Calculated properties

Crystal	Space group	System	Functional	Remark	Result	observed
Mg2ScCr3O8	C2	-	r2SCAN meta-GGA	-	net magnetic moment 0.00 μB/atom	-
beta-W	-	treated as non-magnetic	DFT (PBE)	-	volume 16.4 Å³/atom	W (Pm-3n): volume 16.42 Å³/atom (diffraction)
Nd₂CoCrO₆	P2₁/c, monoclinic	-	r2SCAN meta-GGA	4f moments left out	net magnetic moment 0.30 μB/atom	-
BiUTaO₆	P-1, triclinic	-	DFT (PBEsol)	-	largest atomic moment 1.60 μB; magnetisation 0.20 T; size of the spin polarisation at Fermi level 100 %; lead of parallel spins over the best other order 46 meV per magnetic atom	-